Simulation summary

According to DFT-r2SCAN, the (111) surface of Cu2O (Pn-3m) (9.7 Å film) has an electron affinity of 4.15 eV. When Cu2O (cuprite, Pn-3m) is measured, the electron affinity is 3.2 eV. According to AM05, the (100) surface plane of beta-BaP2Zn2 (7.9 Å thin film) has an electron affinity of 3.29 eV. According to DFT-PBEsol, the (11-20) surface plane of trigonal ordered In0.5Ga0.5As (P3m1) (10.4 Å thin film) has an electron affinity of 4.09 eV. At the DFT-PBEsol level, O-site N (site 3 of 3) in a sheet of AsO4Sb (1 out of 16) shows an electron affinity of 5.84 eV. At the HSE06@PBE level, the (10-10) surface plane of trigonal F3LiNa2 (P-3m1) (8.2 Å thin film) shows an electron affinity of 1.41 eV. At the DFT (LDA) level, a neutral S vacancy defect in a sheet of PbS (36-site supercell) (remark: doubtful) shows an electron affinity of 3.16 eV. At the DFT-PBE level, the (11-20) surface plane of rhombohedral ordered Mg0.5Zn0.5O (R-3m) (7.6 Å thin film) shows an electron affinity of 3.90 eV. At the DFT (LDA) level, the (10-10) surface plane of trigonal Cs2F6Zr (P-3m1) (21.4 Å thin film) shows an electron affinity of 0.74 eV. At the SCAN level, a sheet of Ga2SeS (P3m1) (1 layer) (remark: doubtful) shows an electron affinity of 3.84 eV. According to DFT-PBEsol, the (110) surface plane of tetragonal GeS2 (I-42d) (9.8 Å thin film) has an electron affinity of 4.66 eV. At the DFT-r2SCAN level, the (11-20) surface plane of rhombohedral perovskite AlBiO3 (10.7 Å thin film) shows an electron affinity of 3.57 eV. According to DFT-PBE, the (010) surface plane of orthorhombic Ca2O4Pb (Pbam) (5.0 Å thin film) has an electron affinity of 3.29 eV.